formula, space group, system, functional, average volume per atom [Å^3/atom], measured
GeSi2O6, C222, at 4 GPa, GGA-PBE, 14.6, -
Ag₂S (silver sulfide), "Cmce, #64", -, r²SCAN, 18.8, Ag2S (P21/c): volume = 18.93 Å³/atom (diffraction)
BaSrGe2S6, P-6m2, -, GGA-PBE, 23.6, -
barium molybdenum sulfide (BaMoS₃), "P6₃/mmc, #194", (112̄0) plane strained biaxially by -1.6%, GGA-PBEsol, 21.5, -
NbS₃SeW, "P3m1, #156", -1% [112̄0] uniaxial strain, PBE+D3(BJ), 18.5, -
LiPd₂Mg intermetallic, "Fm3̄m, #225", -, r²SCAN, 14.5, -
GeSiC2, P3m1, -1% biaxial strain in the (0001) plane, GGA-PBE, 11.1, -
Ge₂InScTe₅, "P3m1, #156", (0001) plane strained biaxially by +0.5%, rVV10, 30.5, -
Pt₂NiCu₃ intermetallic, "P3̄m1, #164", (0001) plane strained biaxially by -2%, MACE-MPA-0 (machine-learned potential), 13.1, -
PtNiCu₆ intermetallic, "P4/mmm, #123", -, EAM (force field), 11.6, -
ordered HgS₀.₅Te₀.₅, "P4̄m2, #115", -, MACE-MPA-0 (machine-learned potential), 32.0, -
lithium chromium cobalt phosphide (Li₂CrCoP₂), "P4̄m2, #115", -, GGA-PBE, 13.9, -